Computed values

Q: What does MACE-MPA-0 (machine-learned potential) give for Y3LuO6 (space group Cm)?
A: The shear modulus (Hill average) is 42.51 GPa, the Young's modulus (Hill average) is 116.4 GPa, the highest zone-centre vibration of the computed cell is 575.9 cm⁻¹, the energy of mixing from Y2O3 and Lu2O3 in the P-3m1 structure is 4.811 meV/atom, the Poisson's ratio (Hill average) is 0.369 and the longitudinal speed of sound in a polycrystal is 5.582 km/s.

Task: estimate the PET-OMat-S (machine-learned potential) result for the neutral point defect V_Si (site 1 of 2) in Cs3La3Si2I4 (space group Cc, #9) (24-atom supercell, referenced to the pure elements).
Answer: formation energy 1.98 eV

Task: estimate the PBEsol result for the neutral point defect V_Al in ordered In0.5Al0.5O (space group P63/mmc, #194) (32-atom host supercell).
Answer: mean outward shift of the defect site's first shell of neighbours 0.167 Å and largest shift of a host atom 0.171 Å

Q: What does PBE give for CaMg3F8 (space group Pm-3m, #221) (remark: doubtful: it includes the strain energy of another functional's geometry)?
A: The energy of mixing from CaF2 and MgF2 in the Fm-3m structure is 35.73 meV/atom.

Q: What does PBE give for In6As4SbP (space group Cm, #8)?
A: The mean distance from Sb to its 4 nearest neighbours is 2.824 Å and the mean distance from P to its 4 nearest neighbours is 2.615 Å.

Q: What does SevenNet-0+D3(BJ) (machine-learned potential) give for the neutral point defect V_Ga in a sheet of nickel gallium sulfide (28-atom supercell, referenced to the pure elements)?
A: The formation energy is 2.09 eV.

Task: estimate the rSCAN result for a two-dimensional structure of tantalum disulfide (space group R-3m, #166) (number of layers: 5) (remark: doubtful: it includes the strain energy of another functional's geometry).
Answer: cleavage energy 0.02 J/m2

Task: estimate the r2SCAN result for Sb substituting for Te in CdBeSeTe (space group P3m1) (1 in 9) (remark: doubtful).
Answer: net spin moment of the cell 0.500 μB and largest spin moment on one atom 0.060 μB

Task: estimate the LDA result for a two-dimensional structure of ordered W0.5Mo0.5S2 (space group Pmmn, #59) (number of layers: 3).
Answer: ionization potential 5.46 eV

Q: What does MACE-MPA-0 (machine-learned potential) give for the (11-20) surface plane of ordered In0.5Al0.5N (space group P3m1, #156) (6.6-Å-thick slab)?
A: The surface energy is 1.32 J/m2.

Q: What does LDA+U give for the point defect Bi_Ni in perovskite potassium nickel trifluoride (on 1 of 6 sublattice sites)?
A: The net spin moment of the cell is 1.085 μB and the largest spin moment on one atom is 1.721 μB.

Q: What does PBEsol give for CsRbTi4C2P2 (space group I4mm, #107)?
A: The volume is 23.2 Å³/atom.

Task: estimate the PBE result for PtPd (space group I41/amd, #141).
Answer: volume 15.4 Å³/atom

Q: What does PBE0@PBE give for InGaAlP3 (space group Imm2, #44)?
A: The theoretical widest gap near the Fermi level is 2.756 eV and the theoretical gap between filled and empty levels is 2.756 eV.

Experimentally, Tc (P63/mmc) has a work function of 4.58 eV (polycrystal).
Task: estimate the r2SCAN+rVV10 result for the (10-10) surface plane of hcp technetium (11.8-Å-thick slab).
Answer: work function 4.55 eV

Task: estimate the PBE result for Sc2InAlN4 (space group Pmmm).
Answer: electron effective mass 0.26 m_e

Q: What does LDA give for LiAuSn2 (space group P-3m1)?
A: The formation energy is -0.34 eV/atom.

As measured, BaSn (Cmcm) has a volume of 38.53 Å³/atom (diffraction).
Task: estimate the PBEsol result for BaSn (space group Cmcm, #63).
Answer: volume 38.5 Å³/atom

Task: estimate the PBE result for Si substituting for Al (next to 1 Cu and 3 Ru) in RuCuAl4 (space group R-3m) (1 in 16) (remark: doubtful: the average over energy may be far from the value at the Fermi level itself, and can even change the other way).
Answer: density of states within about 0.4 eV of the Fermi level 0.374 states/eV per atom

Q: What does PBEsol give for the point defect Cl_O (site 2 of 3) in Te2GeO6 (space group P21/c, #14) (on 1 of 24 sublattice sites) (remark: doubtful)?
A: The largest spin moment on one atom is 0.121 μB.

In the lab, BP (zinc blende, F-43m) shows a band gap of 2.0 eV.
Q: What does HSEsol give for wurtzite boron phosphide (space group P63mc, #186)?
A: The theoretical widest gap near the Fermi level is 1.595 eV and the theoretical gap between filled and empty levels is 1.595 eV.

Q: What does revPBE give for the point defect Zn_Au in SrAuSi3 (space group I4mm, #107) (on 1 of 5 sublattice sites)?
A: The density of states within about 0.4 eV of the Fermi level is 0.260 states/eV per atom.

Experiment gives bulk CdCl2 (R-3m) a band gap of 6.4 eV (single crystal, near-normal-incidence reflectance).
Q: What does HSE06@PBE give for a two-dimensional structure of cadmium chloride (space group R-3m, #166) (1-layer)?
A: The theoretical band gap is 5.26 eV.

Task: estimate the PBE0 result for Al6SbP2As3 (space group Cm) (remark: doubtful: it includes the strain energy of another functional's geometry).
Answer: energy of mixing from Al2PAs and Al2SbAs in the R3m structure 1.561 meV/atom